Computed values

DFT-LDA gives SnSiO4 in I-4 a calculated energy gap of 3.12 eV.

PBE+D3(BJ) gives a 2D sheet of In₃GaSe₄ in Cm (1 layer) a mean distance to the closest neighbouring atom of 2.587 Å, a geometric thickness (center to center of the outermost atoms) of 5.371 Å, a lattice parameter along the a axis of 3.948 Å and a lattice constant b of 6.852 Å.

DFT (PBEsol) predicts that Al substituting for Ga in Ga in Cmce (1 in 32) (remark: doubtful) has a near-Fermi-level density of states (DOS, window half-width ≈ 0.4 eV) of 0.223 states/eV per atom.

DFT (PBE) gives AlBSb₂ in P4̄m2 a mass per unit volume of 4.871 g/cm3, a mean distance to the closest neighbouring atom of 2.440 Å, an average distance from B to its 4 nearest neighbors of 2.376 Å and an average distance from Al to its 4 nearest neighbors of 2.632 Å.

DFT (PBE) gives neutral lithium at an interstitial site in zinc-blende ScN (32-atom cell) a maximum spin magnetic moment on a single atom of 0.042 μB.

DFT (PBE) gives CsK₃Cl₄ in Pm3̄m a mean high-frequency relative permittivity of 2.309, a directionally averaged long-wavelength refractive index of 1.520 and an extraordinary minus ordinary refractive index of 0.000.

HSE06 hybrid DFT predicts that a (110)-oriented surface of metacinnabar (HgS) (4.2 Å film) has a CBM depth below vacuum of 4.02 eV.

DFT (PBEsol) gives SrZnO₂ in Pnma a lattice parameter along the a axis of 5.794 Å, a lattice constant b of 3.317 Å, a unit-cell edge length c of 11.25 Å, a mass per unit volume of 5.686 g/cm3, a mean distance to the closest neighbouring atom of 2.104 Å and a shortest interatomic distance of 1.944 Å. When SrZnO2 (Pnma) is measured, a = 5.84, b = 3.35, c = 11.37 Å (diffraction, on the paper's own axes).

PET-OMat-S (machine-learned potential) predicts that P substituting for Se in a sheet of TiSSe (1 in 12) has an energy of substitution of 1.49 eV.

r2SCAN+D3(BJ) predicts that a 2D sheet of ZrPtS₂Se₂ in Pm (2 layers) has a mean distance to the closest neighbouring atom of 2.468 Å, a geometric thickness (center to center of the outermost atoms) of 9.178 Å and an average interlayer distance d of 5.976 Å.

HSE06@PBE gives LiAlBr₄ in Cmmm a calculated minimum vertical band gap of 3.667 eV.

DFT (PBE) gives the (111) surface of PdRu3 in Pm-3m (13.1 Å film) a work function φ of 5.04 eV.